Calculated properties

r²SCAN predicts that minrecordite ZnCaC2O6 has a V/N of 10.8 A^3/atom.
MACE-MPA-0 (machine-learned potential) gives GeSiN2O (P1) (P1 order with 71% unlike pairs) a V/N of 13.2 A^3/atom.
SevenNet-l3i5 (machine-learned potential) predicts that BiLi2AsF12 (#2) (ε_[001] = -1%, uniaxial) has a V/N of 13.8 A^3/atom.
SevenNet-0 (machine-learned potential) gives lanthanum potassium oxide (LaKO2) (#194) (pressure: 1 GPa) a V/N of 22.0 A^3/atom. Measurements on LaKO2 (R-3m) at ambient pressure find a volume of 18.49 Å³/atom (diffraction).
PBEsol predicts that manganese iron oxide (MnFeO3) (#161) (pressure: 6 GPa) has a V/N of 8.5 A^3/atom.
PBE predicts that zirconium titanium nitride (ZrTi6N7) (#166) has a V/N of 10.0 A^3/atom.
revPBE gives monoclinic NbAlO4 (#12) (ε_[100] = -1.2%, uniaxial) a V/N of 12.2 A^3/atom.
PBEsol predicts that indium gallium arsenide (InGa2As3) (#119) has a V/N of 24.5 A^3/atom.
r²SCAN gives intermetallic RhCuAl2 (#12) a V/N of 13.6 A^3/atom.
MACE-MPA-0 (machine-learned potential) predicts that InAlN2 (P3m1) has a V/N of 13.2 A^3/atom.
PET-OMat-S (machine-learned potential) predicts that ordered Ta0.5Nb0.5As0.25P0.75 (#25) (ε_[100] = -1.2%, uniaxial) has a V/N of 16.4 A^3/atom.
LDA gives gamma-InSe a V/N of 27.6 A^3/atom.
PBE predicts that platinum nickel silicide (Pt3NiSi4) (#6) has a V/N of 14.6 A^3/atom.
PBE predicts that Ti2WMoC4 (C2/m) (+3% biaxial strain in the (001) plane) has a V/N of 10.7 A^3/atom.
PBE gives intermetallic CaLu2ZrCu4 (#166) (ε_[0001] = -0.75%, uniaxial) a V/N of 19.6 A^3/atom.
PBEsol gives intermetallic Fe2Co3Ni3 (#69) (ε_[010] = -1.5%, uniaxial) a V/N of 10.6 A^3/atom.